Calculated properties

## NdHBr2 in P63/mmc
the Hubbard-I limit (on PBEsol, with multiplets scaled to measurement) results
f ion's valence in the Hubbard-I limit: 3
energy to bring an electron from the filled bands into the f shell, in the Hubbard-I limit: 4.2 eV